First-principles data

| compound | symmetry | case | method | remark | computed band gap [eV] | measured |
|---|---|---|---|---|---|---|
| CaMgAsI | Pmm2 | - | HSE06 | - | 1.82 | - |
| glaserite-type K3NaSe2O8 | - | ε_[1-100] = -3%, uniaxial | SCAN | - | 4.51 | - |
| HfZr3O8 | I-42m | - | r²SCAN | - | 4.72 | - |
| Li2TaNbO6 | R-3 | - | PBEsol | - | 2.73 | - |
| columbite calcium metaniobate | - | +1.5% biaxial strain parallel to (001) | LDA | - | 3.73 | - |
| AuGaGeSe4 | I-4 | [001]–[100] shear strain: +6.75% | HSE06@PBE | - | 1.13 | - |
| Na2Cu2SeTe | P4mm | - | HSE06 | - | 1.40 | - |
| Pb2HfTiO6 | Fm-3m | +1% biaxial strain in the (001) plane | LDA | - | 2.32 | - |
| CuAu-I GaAlAs2 | - | - | rSCAN | - | 1.31 | - |
| TaNbW2Mo2 | Amm2 | -1.6% biaxial strain in the (100) plane | PBEsol | - | 0.00 | - |
| RbOH | Cmcm | -1% biaxial strain in the (001) plane | PBE0@PBE | - | 5.40 | - |
| YLuAl2O6 | P-3m1 | +2% (10-10) biaxial strain, out-of-plane dimension fixed | PBE0@PBE | - | 5.89 | - |
| HfZrSe4 | R-3m | - | AM05 | - | 0.00 | - |
| Cs2CaH2Cl2 | P4/mmm | on the lattice of Rb2CaH2Cl2 | PBE+D3(BJ) | - | 3.78 | - |
| GeSiN2O | P21 | -1% uniaxial strain along [010] | revTPSS | - | 3.89 | - |
| beta-trimagnesium diarsenide | - | +2% (10-10) biaxial strain, out-of-plane dimension fixed | GW (G₀W₀@PBE) | doubtful: the k-points may have missed a band edge, or a crossing of bands | 1.30 | unstrained Mg3As2 (cubic, Ia-3): band gap 2.6 eV |
| SnSiO4 | Pmmm | at 20 GPa | GW (G₀W₀@PBE) | - | 4.91 | - |
| spinel dimagnesium silicate | - | ε_[110] = -2.4%, uniaxial | HSE06@PBE | - | 6.92 | unstrained Mg2SiO4 (Pnma): optical gap 8.4 eV (optical absorption and reflectivity) |
| SC16 gallium monoarsenide | Pa-3 | at 6 gigapascals | PBEsol | - | 0.00 | GaAs (phase not stated) at ambient pressure: band gap 1.43 eV (E0 gap) |
| ZrSe2 | P-3m1 | - | r²SCAN+rVV10 | - | 0.60 | band gap 1.12 eV (single crystal, optical absorption) |
| HfMoN2 | Pmmn | - | PBEsol | - | 0.00 | - |
| Sc2InGaO6 | R3 | -2.25% biaxial strain in the (0001) plane | PBE | - | 4.01 | - |
| Ta4WVC6 | P3m1 | -3.6% (0001) biaxial strain, out-of-plane dimension fixed | PBE | - | 0.00 | - |
| LaYGa2O6 | P4/mmm | - | PBE | - | 3.02 | - |